orthorhombic TiTaSi₂ (space group Pmm2)
functional: DFT-r2SCAN
density of states within about 0.2 eV of the Fermi level: 0.492 states/eV per atom
mean Fermi velocity: 5.420 10⁵ m/s

hexagonal rubidium telluride (space group P6₃/mmc)
functional: vdW-DF-cx
hole mass (harmonic mean over directions): 0.450 m_e

cubic Cd₃SnS₄ (space group Pm-3m)
functional: DFT-r2SCAN
formation energy: -0.6 eV per atom

monoclinic titanium orthosilicate (space group C2), (010)-plane biaxial strain: +1%
functional: WC
remark: doubtful
mean electron effective mass: 1.96 electron masses

rhombohedral ordered Sn₀.₂₅Si₀.₂₅Ge₀.₅ (space group R3m), (0001)-plane biaxial strain: +2.4%
functional: DFT-PBE
density of states within about 0.2 eV of the Fermi level: 0.067 states/eV per atom
energy relative to the unstrained cell: 11.05 meV/atom
mean in-plane stress, positive in tension: 2.843 GPa

tetragonal MnFeCo₆ (space group P4/mmm)
functional: DFT (LDA)
volume: 10 Å³ per atom

tetragonal Hf₂ZrNbO₈ (space group P-4m2), (110)-plane biaxial strain: -1%
functional: DFT-PBEsol
strain normal to the (110) plane: 0.494 %

tetragonal Mn₃PtN (space group P-4m2), under biaxial strain of -3.6% in the (001) plane, other dimensions fixed
functional: DFT (LDA)
net magnetic moment: 0.0 μB per atom

Ba2NBr (space group R-3m)
functional: DFT-PBEsol
calculated smallest direct gap: 0.964 eV

monoclinic AuInSn₃ (space group Cc)
functional: DFT-PBE
shortest distance from Au to its first shell of neighbours: 2.893 Å
longest distance from Au to its first shell of neighbours: 2.956 Å

VSnS₄, 2D form
functional: DFT-PBEsol
density of states within about 0.2 eV of the Fermi level: 0.434 states/eV per atom
spin polarisation near the Fermi level: 50.07 %
largest spin moment on one atom: 0.623 μB

orthorhombic ordered Ba₀.₇₅Sr₀.₂₅Si₂ (space group Cmmm)
functional: SevenNet-l3i5 (machine-learned potential)
formation energy: -0.3 eV per atom

orthorhombic KNaGeAs₂ (space group Ima2), (001)-plane biaxial strain: -0.5%
functional: DFT-PBE
longest distance from As to its first shell of neighbours: 2.490 Å
strain normal to the (001) plane: 0.389 %

wurtzite cadmium sulphide (space group P6₃mc), (0001)-plane biaxial strain: -0.8%
functional: GW (G₀W₀@PBE)
calculated band gap: 1.8 eV
experiment: unstrained CdS (P63mc): band gap = 2.4 eV (bulk)

orthorhombic GeSi₂O₆ (space group C222), same cell size and shape as SnSi₂O₆
functional: DFT-PBE
remark: doubtful
hole mass (harmonic mean over directions): 3.157 m_e

tetragonal Ba₂ZrTiO₆ (space group P4/mmm)
functional: DFT-PBEsol
volume: 14 Å³ per atom

tetragonal BaTiO3 (space group P4mm), +2% biaxial strain in the (001) plane, other dimensions held
functional: PET-OMat-S (machine-learned potential)
lowest optical phonon at the zone centre (negative if imaginary): -238.0 cm⁻¹

hexagonal SiBC (space group P-6m2)
functional: DFT-PBE
volume: 10 Å³ per atom

monoclinic ScCu₂InO₄ (space group P2/m), -4.5% uniaxial deformation along [100], cell otherwise fixed
functional: DFT-PBEsol
mean distance to the nearest neighbour: 1.882 Å
shortest distance from O to its first shell of neighbours: 1.800 Å
longest distance from O to its first shell of neighbours: 1.809 Å

tetragonal ordered Zn₀.₅Cd₀.₅O (space group P4/mmm), (100)-plane biaxial strain: +1.2%
functional: SCAN
density of states within about 0.2 eV of the Fermi level: 0.083 states/eV per atom
energy relative to the unstrained cell: 2.333 meV/atom
mean in-plane stress, positive in tension: 3.054 GPa

tetragonal CdHgNi₄O₈ (space group I-4m2)
functional: DFT-PBE
net magnetic moment: 0.3 μB per atom

L12 Pd3Fe (space group Pm-3m)
functional: EAM (force field)
volume: 14 Å³ per atom

tetragonal ZnSn (space group I-4m2)
functional: DFT-PBE
calculated band gap: 0.0 eV

B2 CoFe (space group Pm-3m)
functional: revPBE
remark: doubtful: it includes the strain energy of another functional's geometry
energy relative to the Amm2 structure: -54.75 meV/atom

Ti2NbTa2C5 (space group R3m)
functional: DFT (LDA)
density of states within about 0.2 eV of the Fermi level: 0.304 states/eV per atom

orthorhombic InB₅N₃P₃ (space group Amm2)
functional: rVV10
volume: 16 Å³ per atom

rock salt sodium fluoride (space group Fm-3m), (111)-plane biaxial strain: -2%
functional: DFT-PBE
volume: 13 Å³ per atom
experiment: unstrained NaF (Fm-3m): volume = 12.49 Å³/atom (341 K, diffraction)

YGa2Al3N6 (space group P3m1), +2% biaxial strain in the (11-20) plane
functional: DFT-PBEsol
hole mass (harmonic mean over directions): 0.517 m_e

tetragonal FeNi₆Al (space group P4/mmm)
functional: DFT-PBE
volume: 11 Å³ per atom

CdGeAs4P2 (space group P-6m2), at 12 GPa
functional: PBE+D3(BJ)
calculated band gap: 0.0 eV

monoclinic ZrWSe₄ (space group Pc)
functional: PET-MAD-S 1.6 (machine-learned potential)
lowest optical phonon at the zone centre (negative if imaginary): 47.07 cm⁻¹

Zn2SSe (space group P-4m2)
functional: DFT-PBEsol
calculated band gap: 1.5 eV